When SrCu3Si2 [P6/mmm] is calculated with PBEsol, the bulk modulus is 98 GPa. We ran PET-OMat-S (machine-learned potential) on Mg2 Ru1 Sc2 [I4/mmm] (remark: without LO-TO splitting) and found that its highest Γ-point phonon frequency is 297 cm^-1. We ran HISS on Mo1 Nb1 Si8 W2 [Cmmm] and found that its volume is 13.4 Å³ per atom. When Nb1 Pt3 [Pm-3m] is calculated with HSE06, the calculated electronic band gap is 0.00 eV. When unstrained ZrB2 (P6/mmm) is measured, the volume is 10.18 Å³/atom (diffraction). We ran PBEsol on AlB2-type ZrB2 (-0.5% biaxial strain parallel to (10-10)) and found that its volume is 10.0 Å³ per atom. When Ba1 Bi2 O4 [C2/m] (-1.2% biaxial strain parallel to (100)) is calculated with PET-OMAD-S+D3(BJ) (machine-learned potential), the E_strain is 1.504 meV/atom and the mean biaxial stress (tension positive) is -1.187 GPa. We ran PBEsol on half-Heusler MgPtSb and found that its density of states N(E) averaged over approximately EF ± 0.2 eV is 0.413 states/eV per atom and its average Fermi velocity is 8.052 10⁵ m/s. We ran r²SCAN on ordered In0.6Ga0.2Al0.2As0.4Sb0.6 [Cm] and found that its maximum zone-centre phonon frequency ω_max of the modelled cell is 311.4 cm^-1 and its ΔE_mix vs. Cm Ga4AlAs2Sb3 and Cm In4AlAs2Sb3 is 2.567 meV/atom. We ran HSE06 on C1 Ge3 Pb6 [R3m] and found that its volume is 31.0 Å³ per atom. When Y5SbAs4 [Immm] is calculated with LDA, the calculated electronic band gap is 0.00 eV. When Ga1 Li1 S1 Se1 [I2_12_12_1] (+0.75% biaxial strain parallel to (001)) is calculated with HSEsol, the volume is 21.1 Å³ per atom. When KGaSe2 [C2/c] is calculated with PBEsol, the lowest zone-centre optic mode frequency (negative when imaginary) is 25.06 cm^-1, the mean clamped-ion dielectric constant is 4.868 and the static refractive index n(0) averaged over directions is 2.206.